- zinc-blende InP, at 6 GPa: HSE06@PBE calculated E$_g$ (direct) 1.815 eV; vs experiment: InP (zinc-blende, F-43m) at ambient pressure: band gap = 1.29 eV
- zinc-blende BAs, +1.6% equibiaxial strain in (111): BLYP calculated E$_g$ (direct) 3.108 eV; vs experiment: unstrained BAs (zinc blende, F-43m): smallest direct gap = 4.12 eV (300 K, spectroscopic ellipsometry)
- Al$_3$P$_2$Sb in I$\bar{4}$m2, (001) in-plane biaxial strain of +1.6%, no out-of-plane cell relaxation: HSE06@PBE calculated E$_g$ (direct) 1.828 eV
- BN in P6$_3$/mmc: PBE0@PBE calculated E$_g$ (direct) 7.193 eV; vs experiment: BN (hexagonal (h-BN), P63/mmc): smallest direct gap = 6.4 eV (film, 300 K, photocurrent spectroscopy)
- Mg$_2$CaN$_2$ in P$\bar{3}$m1: HSE06 calculated E$_g$ (direct) 3.280 eV; vs experiment: band gap = 3.25 eV (powder, optical reflectance)
- zinc-blende CdSe in F$\bar{4}$3m, (111) in-plane biaxial strain of +2.4%, no out-of-plane cell relaxation: PBEsol+D3(BJ) calculated E$_g$ (direct) 0.304 eV; vs experiment: unstrained CdSe (zincblende, F-43m): band gap = 1.7 eV (300 K)
- AlBP2 in P-4m2, -2% uniaxial strain along [100]: PBE0 calculated E$_g$ (direct) 2.066 eV
- BaCd2P2 in P-3m1: PBEsol calculated E$_g$ (direct) 0.830 eV; vs experiment: band gap = 1.46 eV (powder, photoluminescence)
- rock-salt CaSe in Fm$\bar{3}$m, at 3 GPa: GW (G0W0@PBE) calculated E$_g$ (direct) 4.483 eV; vs experiment: CaSe (Fm-3m) at ambient pressure: smallest direct gap = 4.9 eV
- InScN$_2$ in R$\bar{3}$m: GW (G0W0@PBEsol) calculated E$_g$ (direct) 3.422 eV
- rock-salt BaO in Fm-3m: B3LYP calculated E$_g$ (direct) 3.696 eV; vs experiment: smallest direct gap = 3.98 eV (NaCl type, single crystal, 2 K, direct gap at X point)
- berndtite (SnS$_2$) in P$\bar{3}$m1, -1% equibiaxial strain in (0001): r2SCAN+D3(BJ) calculated E$_g$ (direct) 2.257 eV; vs experiment: unstrained SnS2 (CdI2 type, P-3m1): smallest direct gap = 2.88 eV (single crystal, forbidden direct transitions, optical absorption)
- CuAu-ordered GaAlAs2 in P-4m2: HSE06@PBE calculated E$_g$ (direct) 1.845 eV
- AlGaBAs$_3$ in P3m1, (11$\bar{2}$0) in-plane biaxial strain of +3%, no out-of-plane cell relaxation: HSE03 calculated E$_g$ (direct) 0.484 eV
- GaSrGeH in P3m1, +1.5% equibiaxial strain in (0001): WC (remark: doubtful: the gap is so narrow that the bands may be crossed or inverted) calculated E$_g$ (direct) 0.067 eV
- CdZnSSe in P3m1: HSE06+D3(BJ) calculated E$_g$ (direct) 1.716 eV; vs experiment: Cd0.5Zn0.5S0.5Se0.5 (wurtzite, P63mc): band gap = 2.45 eV (film, 300 K, optical transmission)
- B1 MgO, -0.5% equibiaxial strain in (001): GW (G0W0@PBE) calculated E$_g$ (direct) 7.229 eV; vs experiment: unstrained MgO (Fm-3m): band gap = 7.6 eV
- Ga2AlN3 in P-3m1, on the lattice of Sc2AlN3: PBEsol calculated E$_g$ (direct) 1.692 eV; vs experiment: Ga2AlN3 (alloy, P63mc): band gap = 4.09 eV (film, photoluminescence peak)
- cubic antiperovskite Sr$_3$NAs: LDA calculated E$_g$ (direct) 0.316 eV
- NaSbF$_6$ in Fm$\bar{3}$m, at 5 GPa: PBE0@PBE calculated E$_g$ (direct) 8.770 eV
- zinc-blende CdTe in F-43m, +2.4% biaxial strain in the (001) plane, other dimensions held: PBE0 calculated E$_g$ (direct) 1.895 eV; vs experiment: unstrained CdTe (F-43m): band gap = 1.45 eV (bulk)
- cristobalite-like GeSe$_2$ in I$\bar{4}$2d: HSE06@PBE calculated E$_g$ (direct) 2.521 eV; vs experiment: GeSe2 (P21/c): band gap = 2.5 eV (crystalline)
- SrAs$_2$O$_6$ in P$\bar{3}$1m: LDA calculated E$_g$ (direct) 3.986 eV
- AlBaGeH in P3m1: LDA (VWN) calculated E$_g$ (direct) 1.169 eV
- YLaO$_3$ in P3m1, at 3 GPa: WC calculated E$_g$ (direct) 4.334 eV
- antifluorite Rb$_2$Se: r2SCAN calculated E$_g$ (direct) 2.517 eV
- NaNGeO in R3m: WC calculated E$_g$ (direct) 0.453 eV
- β-NaN$_3$: HSE06@PBE calculated E$_g$ (direct) 5.765 eV
- GeSiC$_2$ in P$\bar{4}$m2, -2% equibiaxial strain in (100): HSE06@PBE calculated E$_g$ (direct) 2.422 eV
- NiScSb in F$\bar{4}$3m, using the LuNiSb cell parameters: WC calculated E$_g$ (direct) 1.165 eV
- rock-salt BaTe in Fm$\bar{3}$m: mBJ calculated E$_g$ (direct) 2.557 eV
- AlBAs$_2$ in P$\bar{4}$m2: PBE calculated E$_g$ (direct) 0.726 eV